DFT results

| crystal | space group | system | theory | result | expt. |
|---|---|---|---|---|---|
| cadmium selenide | P63/mmc | - | r2SCAN+rVV10 | bulk elastic modulus 57 GPa | CdSe (wurtzite, P63mc): bulk modulus = 53 GPa |
| ZrPt | P63/mmc | - | DFT-r2SCAN | magnetization M 0.00 μB per atom | - |
| Mn5AlB6 | Pmmm | - | DFT-r2SCAN | volume 8.8 Å3/atom | - |
| Ba2NNb2O5 | I4/mmm | - | DFT-r2SCAN | magnetization M 0.00 μB per atom | - |
| sodium niobium molybdenum oxide NaNb3Mo2O14 | R32 | - | DFT-HSE06 | magnetization M 0.00 μB per atom | - |
| lutetium iron carbide LuFeC2 | Amm2 | - | DFT-PBEsol | calculated bandgap 0.00 eV | - |
| CaCdTe2 | Pna21 | - | r2SCAN+rVV10 | formation energy per atom -1.12 eV per atom | - |
| Sc-Fe-Rh compound ScFeRh2 | Fm-3m | (211) surface | DFT-r2SCAN | work function 3.71 eV | - |
| Li10Lu10O19 | P21/m | - | DFT-HSE06 | calculated bandgap 2.60 eV | - |
| barium strontium iron oxide Ba5SrFe4O12 | Cmmm | - | r2SCAN+U | volume 15.3 Å3/atom | - |
| As4Ba2O2Ti3V | Cmmm | - | DFT-r2SCAN | bulk elastic modulus 82 GPa | - |
| thallium zinc cobalt sulfide TlZn8Co15S32 | R-3m | - | DFT-HSE06 | calculated bandgap 1.61 eV | - |